At the r²SCAN level, Cd2Hg3S3Se2 [Imm2, #44] (biaxially strained by +2.4% in the (001) plane) shows an energy relative to the unstrained structure of 3.776 meV/atom and a ⟨σ_∥⟩ (tension positive) of 0.917 GPa. At the PBEsol level, NaSrAlH6 [F-43m, #216] ([001]–[110] shear strain: +4.5%) shows a lowest zone-centre optic mode frequency (negative when imaginary) of 59.99 cm^-1, a ⟨ε_∞⟩ of 4.139 and a directionally averaged long-wavelength refractive index of 2.034. At the HSE06 level, GeSi3 [Pmmn, #59] (biaxially strained by +3% in the (001) plane) shows a theoretical minimum direct energy gap of 0.861 eV. In experiments on unstrained Mg2Si (Fm-3m), the smallest direct gap is 2.17 eV (roughly, at 77 K, by reflectivity). At the HSE06 level, Mg2Si [Fm-3m, #225] ([001]–[110] shear strain: +3%) shows a theoretical minimum direct energy gap of 2.409 eV. When unstrained Ba2ScTaO6 (Fm-3m) is measured, the band gap is 4.66 eV (powder, diffuse reflectance). According to evGW0@r2SCAN, Ba2ScTaO6 [I4/mmm] (on the lattice of Ba2YTaO6) has a theoretical minimum direct energy gap of 5.010 eV. At the sX-LDA level, Be3Hg2ZnS6 [P3m1, #156] (biaxially strained by -1.2% in the (0001) plane) shows a theoretical E_g of 0.81 eV. According to PBEsol, HfVTi2N4 [Pmmm, #47] has a lowest zone-centre optic mode frequency (negative when imaginary) of 135.8 cm^-1. At the r2SCAN+D3(BJ) level, TeSe2 [C2] (-3% uniaxial strain along [010], other dimensions held) (remark: without LO-TO splitting) shows a highest-frequency Γ mode without LO–TO splitting of 200 cm^-1. According to SevenNet-0 (machine-learned potential), LaCu2AsP [I4mm, #107] (remark: doubtful: it relaxed to a cell whose proportions differ from the given one's by over 8%; without LO-TO splitting) has a highest-frequency Γ mode without LO–TO splitting of 254 cm^-1. At the PET-MAD-S 1.6 (machine-learned potential) level, Ta2W2Nb [C2/m] shows a lowest zone-centre optic mode frequency (negative when imaginary) of 95.53 cm^-1. At the PBEsol level, In2Se [P-3m1] (remark: without LO-TO splitting) shows a highest-frequency Γ mode without LO–TO splitting of 132 cm^-1. At the r2SCAN+SOC level, Li2SrGeSe2S2 [Fmm2, #42] shows a hole effective mass (harmonic mean over directions) of 0.766 m_0.